Computed values

Q: What does PBEsol give for HfMgTi2Bi2 (I4mm)?
A: The volume is 21.9 Å³ per atom.

Task: estimate the SevenNet-0 (machine-learned potential) result for AgLaO2 (R-3m, No. 166).
Answer: volume 19.8 Å³ per atom

Q: What does r²SCAN give for Ba2PdF6 (I4/mmm, No. 139)?
A: The volume is 15.7 Å³ per atom.
In experiments on Ba2PdF6 (Cmce), the volume is 18.02 Å³/atom (diffraction).

Q: What does PBEsol give for CuPN2 (I-42d, No. 122) (-1.6% uniaxial strain along [001])?
A: The volume is 9.4 Å³ per atom.

Q: What does PBEsol give for Ca2Nb2O7 (C2/m) (+2% biaxial strain in the (001) plane)?
A: The volume is 16.1 Å³ per atom.
In experiments on unstrained Ca2Nb2O7 (Pna21), the volume is 12.73 Å³/atom (293 K, diffraction).

Q: What does r²SCAN give for V3GaO8 (Cm) (no spin)?
A: The volume is 11.2 Å³ per atom.

Q: What does PET-OMat-S (machine-learned potential) give for Mo2Mn2FeCoGa2 (P-4m2, No. 115)?
A: The volume is 12.6 Å³ per atom.

Task: estimate the MACE-MPA-0 (machine-learned potential) result for Sr2RhMnN (P4/mmm, No. 123).
Answer: volume 23.1 Å³ per atom